DFT-LDA gives MnPd (space group P4/mmm, #123) (remark: doubtful: the run may have ended in a false, metastable or unconverged electronic or spin state) a V/N of 13 Å^3/atom. Experiment gives MnPd (P4/mmm) a volume of 14.84 Å³/atom (diffraction).
DFT (PBE) gives HfZr2TiN4 (space group Pmm2) (-1% uniaxial strain along [100]) a maximum first-shell Ti–neighbour separation r_max of 2.217 Å and a mean ε_trans of 0.217 %.